Computed values

With LDA (VWN), we obtain for β-GaSe in P63/mmc a calculated Eg^dir of 0.696 eV. Measurements on it find a smallest direct gap of 1.97 eV (powder, diffuse reflectance). Calculations on rhombohedral ordered Cd0.6Hg0.4Se in R3m, no. 160 with HSE06 yield a calculated Eg^dir of 0.674 eV. Calculations on monoclinic SrW2O6 (strontium tungsten oxide) in C2/m, no. 12 (biaxially strained by -1.5% in the (001) plane, cell otherwise fixed) with LDA yield a calculated Eg^dir of 1.315 eV. Calculations on tetragonal Li2HgSe2 (lithium mercury selenide) in I4/mmm, no. 139 with evGW@r2SCAN yield a calculated Eg^dir of 2.054 eV. With PBEsol+D3, we obtain for rhombohedral CaIn2P2 (calcium indium phosphide) in R-3m, no. 166 a calculated Eg^dir of 0.397 eV. Calculations on orthorhombic InAlPAs in Pmm2, no. 25 (+1.5% axial strain along [001] at fixed cross-section) with rMS-RPBEl yield a calculated Eg^dir of 0.983 eV. Calculations on wurtzite MgS (from an initial WZ structure) with HSE06 yield a calculated Eg^dir of 4.563 eV. Calculations on LiIrS2 in P-3m1 with TASK yield a calculated Eg^dir of 1.907 eV. Calculations on CuAlSnSe4 in I-4 (+2% biaxial strain in the (001) plane, other dimensions held) with LDA yield a calculated Eg^dir of 0.458 eV. With HSE06, we obtain for MoW2N6 in C222 (at 0.5 GPa) a calculated Eg^dir of 1.567 eV. With WC, we obtain for Mg2SiO4 in Fd-3m a calculated Eg^dir of 5.061 eV. Measurements on Mg2SiO4 (forsterite, Pnma) find a band gap of 8.7 eV (300 K, normal-incidence specular reflectance). With HSE06, we obtain for chalcopyrite MgSiP2 (uniaxially strained by +2% along [100]) a calculated Eg^dir of 1.923 eV. In the lab, unstrained MgSiP2 (chalcopyrite, I-42d) shows a band gap of 2.03 eV. Calculations on rock-salt AgCl in Fm-3m (-1.6% uniaxial strain along [111]) with LDA yield a calculated Eg^dir of 2.724 eV. Experimentally, unstrained AgCl (Fm-3m) has a smallest direct gap of 5.1 eV (roughly, at an unstated temperature, from the absorption edge). Calculations on rhombohedral CsCaN3O6 in R3, no. 146 with r2SCAN0+SOC yield a calculated Eg^dir of 5.892 eV. Calculations on tetragonal Be2Zn3S4Se in I-4m2, no. 119 with GW (G0W0 from r2SCAN) yield a calculated Eg^dir of 4.255 eV. With HSE06, we obtain for tetragonal ordered Na0.5Li1.5Se in P-4m2, no. 115 (using the NaLi3Te2 cell parameters) a calculated Eg^dir of 3.104 eV. Calculations on cubic Mg6HfO8 (magnesium hafnium oxide) in Fm-3m, no. 225 with LDA yield a calculated Eg^dir of 4.433 eV. With PBEsol0, we obtain for half-Heusler LiZnAs in F-43m a calculated Eg^dir of 1.991 eV. Measurements on it find a band gap of 1.51 eV. Calculations on chalcopyrite CdGeAs2 (uniaxially strained by +3% along [110]) with HSE06 yield a calculated Eg^dir of 0.370 eV, an E_strain of 6.161 meV per atom and a uniaxial stress (+ tensile, − compressive) of 2.472 GPa. Experiment gives unstrained CdGeAs2 (I-42d) a band gap of 0.53 eV (0 K). Calculations on CuCNSe in R3m (on the lattice of CuCNS) with evGW0@r2SCAN yield a calculated Eg^dir of 3.151 eV. With LDA, we obtain for Li3Lu2ScPt3Ge3 in Imm2 a calculated Eg^dir of 0.636 eV. With PBEsol, we obtain for hexagonal NaBC in P6_3/mmc, no. 194 (biaxially strained by +3% in the (0001) plane, cell otherwise fixed) a calculated Eg^dir of 1.205 eV. With GW (G0W0 from PBEsol), we obtain for rhombohedral Na4BaP2 (sodium barium phosphide) in R-3m, no. 166 a calculated Eg^dir of 1.592 eV. With r2SCAN+SOC, we obtain for Lu2C3N6 in R-3c a calculated Eg^dir of 4.557 eV. With HSE06, we obtain for CdZn3Se3Te in P3m1 (-0.75% uniaxial strain along [11-20]) a calculated Eg^dir of 0.675 eV, an E_strain of 0.282 meV per atom and a uniaxial stress (+ tensile, − compressive) of -0.469 GPa. With MS2, we obtain for HfTi2Fe3Al6 in Imm2 (on the lattice of HfTi2Ru3Al6) a calculated Eg^dir of 0.391 eV. With QSGW, we obtain for high-cristobalite AlPO4 a calculated Eg^dir of 10.19 eV. With HSE06, we obtain for tetragonal MgY2SiO6 in I4/m, no. 87 a calculated Eg^dir of 5.391 eV. With HLE16, we obtain for tetragonal Sc2GaN3 (scandium gallium nitride) in I4/mmm, no. 139 (biaxially strained by +2% in the (001) plane) a calculated Eg^dir of 0.894 eV. Calculations on orthorhombic Ba2Lu2AgAuSe2Te4 in Amm2, no. 38 with mTASK yield a calculated Eg^dir of 2.155 eV. With DD-r2SCANH, we obtain for trigonal InSiS3 in P-31m, no. 162 (biaxially strained by +0.5% in the (0001) plane) a calculated Eg^dir of 3.335 eV. Calculations on tetragonal Al3NP2 in P-4m2, no. 115 (uniaxially strained by -1.5% along [001]) with HSE06 yield a calculated Eg^dir of 1.286 eV.